With r2SCAN, we obtain for 6H-Ru2NiBa3O9 a cell volume per atom of 13.4 Å^3/atom.
Calculations on RbAg3Br4 in I-42m with r2SCAN yield a cell volume per atom of 30.1 Å^3/atom.
With r2SCAN, we obtain for Gd2NiSb2 in P63mc a cell volume per atom of 24.8 Å^3/atom.
As measured, BiAgEu (P63/mmc) has a volume of 27.94 Å³/atom (diffraction). With r2SCAN, we obtain for BiAgEu in No. 186 a cell volume per atom of 28.0 Å^3/atom.
Calculations on Mn2Ca4As2Te3 in No. 164 with r2SCAN yield a cell volume per atom of 27.3 Å^3/atom.
Experiment gives CaSiN2 (Pbca) a volume of 12.11 Å³/atom (150 K, diffraction). Calculations on CaSiN2 in No. 92 with HSE06 yield a cell volume per atom of 12.4 Å^3/atom.
With r2SCAN, we obtain for Na2Be2AsP in P4mm a cell volume per atom of 16.4 Å^3/atom.
Calculations on Pa2InC in P63/mmc with r2SCAN yield a cell volume per atom of 21.1 Å^3/atom.
With r2SCAN, we obtain for NiYLaO4 in No. 36 a cell volume per atom of 12.9 Å^3/atom.
Measurements on NbTe2 (C2/m) find a volume of 26.20 Å³/atom (diffraction). Calculations on NbTe2 in No. 166 with r2SCAN+rVV10 yield a cell volume per atom of 27.6 Å^3/atom.
With r2SCAN+U, we obtain for PdNiK2F6 in No. 83 a cell volume per atom of 14.1 Å^3/atom.
When BaTe (Fm-3m) is measured, the volume is 42.62 Å³/atom (diffraction). With PBE, we obtain for BaTe in No. 221 a cell volume per atom of 38.2 Å^3/atom.
Experimentally, ZnLi2GeS4 (Pc) has a volume of 19.84 Å³/atom (296 K, diffraction). With r2SCAN, we obtain for ZnLi2GeS4 in No. 82 a cell volume per atom of 20.0 Å^3/atom.
With r2SCAN+rVV10, we obtain for Be9B2C2 in No. 123 a cell volume per atom of 7.1 Å^3/atom.
With r2SCAN, we obtain for Re3V3Si2B in No. 189 a cell volume per atom of 12.5 Å^3/atom.
Calculations on Er3Pd2Al3Ge in P-62m with PBE yield a cell volume per atom of 20.0 Å^3/atom.
With r2SCAN, we obtain for Ba2TeBrCl2 in I4/mmm a cell volume per atom of 36.6 Å^3/atom.
With r2SCAN+rVV10, we obtain for LiBe2(BO3)F2 in C2 a cell volume per atom of 9.2 Å^3/atom.
With r2SCAN, we obtain for Hf2CaSrO6 in No. 26 a cell volume per atom of 13.2 Å^3/atom.
With r2SCAN, we obtain for MnLi2N2 in No. 164 a cell volume per atom of 8.2 Å^3/atom.
With r2SCAN, we obtain for RbSCN in No. 160 a cell volume per atom of 24.6 Å^3/atom.
Calculations on VTi2C2 in No. 12 with r2SCAN yield a cell volume per atom of 11.4 Å^3/atom.
Calculations on Cr2Be3Si in Cmcm with r2SCAN yield a cell volume per atom of 9.9 Å^3/atom.
Calculations on MnCoF6 in No. 148 with r2SCAN+U yield a cell volume per atom of 11.8 Å^3/atom.
Calculations on Lu4BC5 in No. 123 with r2SCAN yield a cell volume per atom of 13.0 Å^3/atom.
With r2SCAN, we obtain for Ni5SrP3 in No. 63 a cell volume per atom of 13.4 Å^3/atom.
With PBE, we obtain for Cs2AgAu in Amm2 a cell volume per atom of 44.1 Å^3/atom.
Experiment gives KZnAs (P63/mmc) a volume of 26.43 Å³/atom (diffraction). With r2SCAN+rVV10, we obtain for KZnAs in P-6m2 a cell volume per atom of 25.9 Å^3/atom.
Measurements on BaSm2CoO5 (Immm) find a volume of 14.54 Å³/atom (diffraction). Calculations on BaSm2CoO5 in Immm with PBE yield a cell volume per atom of 14.6 Å^3/atom.
With r2SCAN+rVV10, we obtain for BiAgOBr2 in No. 11 a cell volume per atom of 21.8 Å^3/atom.
With r2SCAN, we obtain for BeCO3 in I41/acd a cell volume per atom of 10.3 Å^3/atom.
With r2SCAN, we obtain for Lu5Ni2Sb in I4/mcm a cell volume per atom of 22.4 Å^3/atom.